First-principles data

Calculations on Al3 As1 In3 P3 Sb2 in P31m with B3LYP yield a calculated band gap of 0.84 eV. With DFT (PBE), we obtain for scheelite-type BaWO4 in I41/a a formation energy of -2.66 eV per atom. In experiments on it, the formation enthalpy is -402 kcal/mol (298 K). With DFT (PBEsol), we obtain for a two-dimensional crystal of Te2 W1 a density of states within about 0.4 eV of the Fermi level of 0.220 states/eV per atom. With DFT (r2SCAN), we obtain for neutral antisite gallium on the arsenic sublattice (site 1 of 2) in As1 Ga3 P2 in Cm (36-atom cell) a mean outward shift of the defect site's first shell of neighbours of 0.001 Å and a largest shift of a host atom of 0.106 Å. Calculations on neutral antisite germanium on the silicon sublattice in Ge3 Si1 in P3m1 (36-atom cell, Ge-rich) with DFT (LDA) (remark: doubtful: it includes the strain energy of another functional's geometry) yield a formation energy of 0.10 eV. With DFT (LDA), we obtain for Mo1 Se4 Ta1 in Cm a density of states within about 0.4 eV of the Fermi level of 0.559 states/eV per atom. Calculations on the (11-20) surface of Ga3AlAs2Sb2 in P3m1 (6.3 Å film) with DFT (PBE) yield a mean distance to the nearest neighbour of 2.521 Å, a distance between the film's outermost nuclei of 4.913 Å and a shortest distance between two atoms of 2.446 Å. Calculations on a Co1 Pd1(100) slab in Pmmn (6.6 Å film) with DFT (r2SCAN) yield a work function of 4.38 eV. With revTPSS, we obtain for Pb4 S1 Te3 in Pm-3m (remark: doubtful: the cell and its end members may not have kept one structure) an energy of mixing from PbTe and PbS in the Fm-3m structure of 59.77 meV/atom. With PET-MAD-S 1.6 (machine-learned potential), we obtain for an Al1 As1 In1 Sb1(11-20) slab in P3m1 (4.3 Å film) a surface energy of 0.48 J/m². Calculations on Cd1 Hg2 I8 Zn1 in I-42m with PET-OMAD-S+D3(BJ) (machine-learned potential) yield a volume of 35.5 Å³ per atom. With DFT (LDA), we obtain for a neutral vacant molybdenum site (site 3 of 3) in Mo3 S4 Te4 W1 in Pm (24-atom cell) (remark: doubtful) a net spin moment of the cell of 0.322 μB and a largest spin moment on one atom of 0.110 μB. With SCAN, we obtain for a neutral S vacancy (site 1 of 2) in Pt3S2Se4 in P3m1 (36-atom cell, from the pure elements) (remark: doubtful: it includes the strain energy of another functional's geometry) a formation energy of 2.06 eV. With DFT (r2SCAN), we obtain for Al1 Ga2 In1 Sb4 in Pmm2 (under -1.6% of biaxial strain in the (001) plane ({001} on the underlying tetragonal axes)) a calculated widest gap near the Fermi level of 0.673 eV and a calculated gap between filled and empty levels of 0.673 eV. With DFT (r2SCAN), we obtain for the (11-20) surface of O3-NaCoO2 in R-3m (5.8 Å film) an electron affinity of 3.05 eV. Calculations on a wurtzite ZnSe(10-10) slab (10.5 Å film) with DFT (PBE) yield a surface energy of 0.28 J/m². Experiment gives ZnSe (F-43m) a surface energy of 0.6 J/m² ((110) face, fracture energy, fracture experiments). Calculations on a cadmium dopant on an indium site (11-fold site) in Ag3 In4 in Amm2 (25% Cd) with DFT (PBEsol) yield a mean distance from the doped site to its 11 nearest neighbours of 3.060 Å and a change in volume per atom of -2.541 %. With r2SCAN+D3(BJ), we obtain for Hf1 N2 Ti1 in C2 a density of states within about 0.4 eV of the Fermi level of 0.382 states/eV per atom. With r2SCAN+D3(BJ), we obtain for a sheet of rhombohedral BiI3 in R-3 (2 layers) a cleavage energy of 0.18 J/m². With PET-OMat-S (machine-learned potential), we obtain for Al3 As4 Ga1 In2 Sb2 in Cm a longitudinal speed of sound in a polycrystal of 4.480 km/s, a transverse speed of sound in a polycrystal of 2.549 km/s and an elastic Debye temperature of 279.3 K. With DFT (PBEsol), we obtain for the (11-20) surface of Co2GaAl2 in P3m1 (4.0 Å film) a density of states within about 0.2 eV of the Fermi level of 1.084 states/eV per atom. With DFT (PBEsol), we obtain for a neutral O vacancy (next to 1 Ga and 3 In) in In2GaAlO6 in P-6m2 (30-atom cell) a mean outward shift of the defect site's first shell of neighbours of -0.033 Å and a largest shift of a host atom of 0.159 Å. With HSE06@PBE, we obtain for a Cs1 I3(001) slab in Pnma (5.0 Å film) a calculated smallest direct gap of 3.023 eV. In the lab, bulk Cs1 I3 (Pnma) shows a band gap of 1.79 eV (single crystal). With DFT (LDA), we obtain for a neutral S interstitial in Mg2SSe in P-4m2 (32-atom cell, from the pure elements) (remark: doubtful: it includes the strain energy of another functional's geometry) a formation energy of 0.64 eV.